Computed values

Task: estimate the SOGGA result for Ta4GaInC2 (P-6m2).
Answer: average volume per atom 14.5 Å3/atom

Task: estimate the r2SCAN result for ordered Zn0.25Cd0.75O (P-43m, #215).
Answer: crystal density 6.372 g/cm^3, ⟨d_NN⟩ 2.067 Å, a-axis lattice constant 4.954 Å, average distance from Zn to its 4 nearest neighbors 1.985 Å and average distance from Cd to its 4 nearest neighbors 2.204 Å

Task: estimate the PBEsol result for magnesium boron nitride (P4/mmm, #123) (-1.2% uniaxial strain along [110]).
Answer: computed energy band gap 0.18 eV

Task: estimate the HSE06+BSE result for BaSrSe2O6 (R-3, #148).
Answer: ground-state direct-exciton binding energy 1.326 eV, energy of the first bright exciton 4.490 eV and refractive index at 589 nm including excitonic effects 1.898

Task: estimate the PET-MAD-S 1.6 (machine-learned potential) result for SrMgGa4 (P6/mmm, #191).
Answer: lowest q = 0 optical phonon frequency ν_opt (minus sign if imaginary) 65.35 cm^-1

Task: estimate the LDA result for NiAu4Ag (P4/mmm, #123).
Answer: average volume per atom 15.6 Å3/atom

Task: estimate the PBEsol result for RuRhInSn (F-43m, #216) (remark: without LO-TO splitting).
Answer: highest Γ-point phonon frequency 179 cm^-1

Q: What does PBEsol give for MgCu2SiS3Se (Cm, #8)?
A: The static ε_r is 9.6.

Q: What does PBEsol give for KNi2Se2 (I4/mmm, #139) (at 12 GPa)?
A: The ρ_ab (phonon-limited, 300 K) is 61.51 μΩ·cm, the ρ_c (phonon-limited, 300 K) is 120.1 μΩ·cm, the EPC constant λ is 0.768 and the mean free path of electrons at 300 K is 2.041 nm.
Experimentally, KNi2Se2 (I4/mmm) at ambient pressure has a resistivity of 350 μΩ cm (polycrystal, 295 K).

Task: estimate the HSE06 result for Sr2Rh3Zn (R-3m, #166).
Answer: density of states within about 0.2 eV of the Fermi energy 0.332 states/eV per atom

Q: What does HSE06 give for CdLaAuGa (F-43m)?
A: The density of states within about 0.2 eV of the Fermi energy is 0.362 states/eV per atom, the G_VRH is 20.97 GPa, the Young's modulus E in the Hill approximation is 57.22 GPa, the elastic stiffness constant C11 is 95.63 GPa, the elastic stiffness constant C12 is 57.37 GPa and the elastic stiffness constant C44 is 22.30 GPa.

Q: What does PBEsol give for ordered LuCl1.5I1.5 (P-6, #174)?
A: The enthalpy of formation is -1.85 eV/atom.